DFT results

When NbPtSi (Pnma, #62) is calculated with PBEsol, the volume is 15.0 Å³/atom. In experiments on it, the volume is 15.00 Å³/atom (diffraction).
We ran HSE06@PBE on the GeSi(010) surface (Cm, #8) (d_slab = 5.9 Å, hydrogen termination) and found that its theoretical band gap is 2.12 eV. Experimentally, Si0.5Ge0.5 (alloy, amorphous) has an optical gap of 1.45 eV (film, hydrogenated a-Si,Ge:H, about 50 at.% Ge, glow discharge, Tauc plot).
We ran optB88-vdW on an Y-on-Ba substitution (site 2 of 2) in Ba₃BiHf₂O₉ (P3̄, #147) (1 of 9 replaced) (remark: doubtful: the average over energy may be far from the value at the Fermi level itself, and can even change the other way) and found that its density of states within about 0.4 eV of the Fermi level is 0.177 states/eV per atom.
When C₄RuSr₃ (C2/m, #12) is calculated with PET-OMat-S (machine-learned potential), the bulk modulus is 56 GPa.
When the Al₂AsGaSb₂(010) surface (Cm, #8) (8.5 Å thick film) is calculated with N12, the surface energy is 0.53 J/m2.
When a Be-on-Sn substitution in Cr3Si-type Mo₃Sn (1 of 8 replaced) is calculated with r2SCAN, the lattice constant a is 5.063 Å, the mean distance from the doped site to its 12 nearest neighbours is 2.727 Å and the change in volume per atom is -1.792 %.
When GeSi₅ (Pmn2₁, #31) is calculated with HSE06, the theoretical widest gap near the Fermi level is 1.099 eV and the theoretical gap between filled and empty levels is 1.099 eV.
When the (010) surface of FeIr5 (Cm) (6.8 Å film) is calculated with LDA (remark: doubtful: it includes the strain energy of another functional's geometry), the surface energy is 3.93 J/m2.
We ran r2SCAN on CaIrNi (C2/m, #12) and found that its lattice constant a is 8.978 Å, its lattice constant b is 5.189 Å and its lattice constant c is 5.135 Å.
When Al₂Cu₃Y (P6/mmm, #191) is calculated with r2SCAN, the lattice constant a is 5.252 Å and the lattice constant c is 3.945 Å.
We ran PBEsol on a Na-on-Ca substitution in CaO₃Sr₂ (Fddd, #70) (1 of 4 replaced) and found that its substitution energy is 4.50 eV.
When a Li-on-Co substitution in B2 AlCo (Pm3̄m, #221) (1 of 16 replaced) is calculated with r2SCAN, the lattice constant a is 2.830 Å, the mean distance from the doped site to its 8 nearest neighbours is 2.464 Å and the change in volume per atom is 0.864 %.